DFT-LDA predicts that Zn₂In₂Ca (Fmmm) has a density of states within about 0.4 eV of the Fermi level of 0.370 states/eV per atom. r2SCAN meta-GGA predicts that CdAl2S4 (P-42m) has a computed smallest direct gap of 3.065 eV. When CdAl2S4 (I-4) is measured, the band gap is 3.82 eV (single crystal, 295 K, transmittance and reflectance). evGW@r2SCAN gives In₃Cu₃SiSe₈ (P4̄) (on the lattice of Cu3Ga3SiSe8) a computed smallest direct gap of 1.331 eV. DFT (PBEsol) predicts that PdPt₅ (Cmmm) (remark: without LO-TO splitting) has a highest zone-center phonon of 206 cm⁻¹. r2SCAN meta-GGA predicts that Zn₈SeTe₇ (P3m1) (-3% biaxial strain in the (10-10) plane) has an energy relative to the unstrained cell of 15.92 meV/atom and a mean in-plane stress, positive in tension of -3.128 GPa. rSCAN gives CuAu-ordered InCuS₂ (P4̄m2) an electron effective mass of 0.07 electron masses. In experiments on InCuS2 (I-42d), the electron mass is 0.16 m_e. DFT (PBEsol) gives CsCdClBr2 (P21/m) (remark: doubtful) a hole mass (harmonic mean over directions) of 3.951 m_e. DFT (PBEsol) predicts that CaKSb (P4/nmm) has a formation energy of -0.80 eV per atom. DFT (PBEsol) predicts that LuZnAsO (P4/nmm) has a hole mass (harmonic mean over directions) of 0.335 m_e, a shear modulus (Hill average) of 39.01 GPa, a Young's modulus (Hill average) of 101.6 GPa, an elastic constant C11 of 199.8 GPa and an elastic constant C12 of 41.41 GPa. HSE06 hybrid DFT predicts that TaKO₃ (Pm3̄m) (started as Pm-3m) has a computed band gap of 3.09 eV. In the lab, it shows a band gap of 3.5 eV (perovskite, approximate). DFT (PBEsol) predicts that RaPbWO6 (P312) has a static dielectric constant of 23.9. PBEsol+D3(BJ) gives BeZnSi2P4 (I-4) a computed band gap of 1.25 eV. AM05 predicts that GaK₂BC₂ (C2/m) (remark: doubtful: it includes the strain energy of another functional's geometry) has an energy of mixing from KBC and KGaC in the P63/mmc structure of 102.9 meV/atom. vdW-DF-cx predicts that NbAs (P-6m2) has a density of states within about 0.2 eV of the Fermi level of 0.197 states/eV per atom and a mean Fermi velocity of 3.311 10⁵ m/s. LMBJ predicts that RbK2TeH (P4/mmm) has an electron effective mass of 0.54 electron masses. DFT (PBEsol) predicts that PdRu₂Hf₃ (P4/mmm) has a lowest optical phonon at the zone centre (negative if imaginary) of 64.72 cm⁻¹, a resistivity from phonons at 300 K (in the basal plane) of 39.19 μΩ cm, a resistivity from phonons at 300 K (along c) of 31.98 μΩ cm and an electrons' mean free path at 300 K of 4.662 nm. rev-vdW-DF2 gives AlIn₂Sb₃ (Cm) a formation energy of 0.02 eV per atom. PBEsol+U gives VYO₄ (I4₁/amd) (-4.5% biaxial strain in the (001) plane) a volume of 12.5 Å³ per atom. Experimentally, unstrained VYO4 (I41/amd) has a volume of 13.28 Å³/atom (diffraction). r2SCAN meta-GGA gives InCuPdHf (F4̄3m) a volume of 16.8 Å³ per atom. mBEEF gives GaCoRuHf (F4̄3m) a density of states within about 0.2 eV of the Fermi level of 0.087 states/eV per atom. PET-MAD-S 1.6 (machine-learned potential) gives wurtzite AlSb (-0.75% biaxial strain in the (0001) plane) a volume of 29.2 Å³ per atom. As measured, unstrained AlSb (F-43m) has a volume of 28.86 Å³/atom (diffraction). r2SCAN+SOC gives Zn₂LiNaCs₂Se₄ (C222) a volume of 27.3 Å³ per atom. r2SCAN meta-GGA gives Ga₃In₄Sb₂As₅ (R3m) a formation energy of -0.34 eV per atom. HISS+SOC predicts that In5As4Sb (I-4m2) (+2.4% uniaxial strain along [001], other dimensions held) has a computed band gap of 0.22 eV.